First-principles data

L12 ErPt3; PBE; formation energy per atom: -1.04 eV/atom; vs measured: formation enthalpy -374.4 kJ/mol (powder, direct synthesis calorimetry)
Ni2In-type BaH2; HSE06; calculated minimum vertical gap between the valence and conduction bands: 3.70 eV
gallium tantalum oxide GaTaO4 in Cmmm, gap: HSE06, wavelength: 589, thickness: 500; r2SCAN with independent particles and HSE06's gap, where absorption reaches 1 per μm; threshold energy hν for an absorption coefficient of 1 per micron: 4.27 eV
calcium silver bismuth sulfide Ca2AgBiS4 in P21/m; r2SCAN; formation energy per atom: -1.37 eV/atom
MnCo2 intermetallic in I4/mmm; PBE; magnetization M: 0.70 μB/atom
TaTcO4 in P-1; r2SCAN (remark: the magnetic order is undecided); maximum local moment m_max: 0.62 μ_B; magnetisation μ0M: 0.17 T; absolute value of the spin polarization at EF: 100 %; energetic preference for ferromagnetism over the lowest-lying alternative ordering: 1 meV per magnetic atom
sodium calcium carbide Na2CaC4 in P-4m2; r2SCAN; mean atomic volume: 24.4 Å³/atom
yttrium cobalt silicide YCo3Si2 in Imma, ISPIN = 1; r2SCAN; calculated band-gap energy: 0.00 eV
BeTi2O2(AsO4)2 in Fdd2; r2SCAN; magnetization M: 0.00 μB/atom
cesium aluminum titanium oxide CsAlTiO4 in C2/m; PBEsol; ρ: 3.51 g/cm³
thallium fluoride Tl3F7 in C2/c; r2SCAN+rVV10; formation energy per atom: -2.00 eV/atom
LaPtZn intermetallic in Pnma; r2SCAN; magnetization M: 0.00 μB/atom